Calculated properties

crystal & space group & case & functional & valence band maximum below the vacuum level [eV] & expt. \\
\hline
(11-20)-oriented Mg2SSe surface & P3m1, No. 156 & 4.1 Å film & HSE06@PBE & 7.2 & - \\
Al2PAs & Pmn21 & (100) surface, 5.9 Å film & LDA & 5.6 & - \\
(11-20)-oriented wurtzite CdS surface & P6_3mc, No. 186 & 4.1 Å film & PBE0@PBE & 7.2 & CdS (P63mc): ionisation energy 7.26 eV (photoemission) \\
(100)-oriented ZnMgF4 surface & Cmmm, No. 65 & 13.4 Å film & PBE & 9.0 & - \\